First-principles data

Li$_{7}$Mg (space group P-6m2) / PBEsol / D(E) averaged from about 0.2 eV below to about 0.2 eV above E$_{F}$ 0.492 states/eV per atom
TaAsF (space group P3m1) / rev-vdW-DF2 / ΔE$_{f}$ -1.06 eV atom⁻¹
YAl$_{4}$N$_{5}$ (space group I4/m) / r²SCAN / volume per atom 9.7 Å^3/atom
Sr$_{2}$HfSnO$_{6}$ (space group P4/mmm) / r²SCAN+rVV10 (remark: doubtful: it includes the strain energy of another functional's geometry) / ΔE$_{f}$ -3.18 eV atom⁻¹
δ-NbN / r²SCAN / D(E) averaged from about 0.2 eV below to about 0.2 eV above E$_{F}$ 0.433 states/eV per atom / mean Fermi velocity ⟨v$_{F}$⟩ 8.986 10⁵ m/s
InPbAsI2 (space group P-6m2) / LDA / D(E) averaged from about 0.2 eV below to about 0.2 eV above E$_{F}$ 0.131 states/eV per atom
PbMnCl$_{2}$I$_{2}$, 2D form, +4.8% biaxial strain in its plane / HSE03 / computed band-gap energy 3.47 eV
TiWCo6 (space group P4/mmm) / PET-OMat-S (machine-learned potential) / volume per atom 11.5 Å^3/atom
Bi$_{2}$S$_{2}$Te (space group I4$_{1}$md) / WC / hole effective mass (harmonic mean over directions) 1.501 m₀
C$_{2}$Si$_{3}$ (space group Imm2) / PBEsol / computed band-gap energy 0.00 eV
Bi5SbTe6 (space group P3m1), -0.75% biaxial strain in the (0001) plane / PBE+D3(BJ) / ε$_{⊥}$ (normal to the (0001) plane) 0.856 %
Gd2O3 (space group Ia-3) / PBE / m$_{e}$* 1.36 m₀
Li$_{2}$Fe$_{3}$TeO$_{8}$ (space group P6$_{3}$mc), at 4.5 GPa / r²SCAN / magnetic moment 1.00 μB/atom
TiVO$_{4}$ (space group Cmmm) / WC / magnetic moment 0.17 μB/atom
Ga$_{2}$TeSe (space group P-3m1), +1.2% biaxial strain in the (0001) plane / PET-OMAD-S+D3(BJ) (machine-learned potential) / volume per atom 25.9 Å^3/atom
Ta$_{3}$Nb$_{2}$C$_{5}$ (space group C2/m), +1% uniaxial strain along [010] / r²SCAN / D(E) averaged from about 0.2 eV below to about 0.2 eV above E$_{F}$ 0.321 states/eV per atom / energy relative to the unstrained structure 1.756 meV per atom / axial stress under uniaxial loading (tensile positive) 5.100 GPa
SnReSe$_{4}$ (space group P2/m) / rev-vdW-DF2 / magnetic moment 0.13 μB/atom
γ-Si$_{3}$N$_{4}$, +1.5% biaxial strain in the (001) plane, other dimensions held / PBEsol (remark: doubtful) / hole effective mass (harmonic mean over directions) 0.775 m₀
zinc-blende InAs (space group F-43m), -2.4% biaxial strain in the (001) plane, other dimensions held / PBE (remark: without LO-TO splitting) / highest phonon wavenumber at q = 0 (without LO–TO splitting) 212 1/cm [measured: unstrained InAs (F-43m): highest zone-centre phonon = 217 cm⁻¹ (at room temperature, by Raman scattering)]
VNbCN (space group P3m1) / PET-OMAD-S (machine-learned potential) / volume per atom 9.8 Å^3/atom
α-SnO (space group P4/nmm), started as P4/nmm / rev-vdW-DF2 / ΔE$_{f}$ -1.45 eV atom⁻¹ [measured: formation enthalpy = -285.8 kJ/mol, or -1.481 eV/atom (298 K, Barin thermochemical tables)]
Hf$_{2}$TiSe$_{6}$, 2D form, +2% uniaxial strain in its plane, at right angles to a shortest lattice vector / PBEsol / mean distance to the closest neighbouring atom 2.585 Å / thickness d from the bottommost to the topmost atom 3.102 Å / d$_{min}$(Se–first shell) 2.562 Å / longest Se–neighbour distance in the first coordination sphere 2.655 Å / resulting in-plane strain in the transverse direction -0.386 %
AlVO4 (space group Cmmm) / MACE-MPA-0+D3(BJ) (machine-learned potential) (remark: without LO-TO splitting) / highest phonon wavenumber at q = 0 (without LO–TO splitting) 768 1/cm
Ba$_{2}$AgInO$_{4}$ (space group P4/mmm) / PBE / stiffness matrix element C11 143.6 GPa / stiffness matrix element C12 44.05 GPa / stiffness matrix element C13 42.07 GPa / stiffness matrix element C33 152.9 GPa / stiffness matrix element C44 2.14 GPa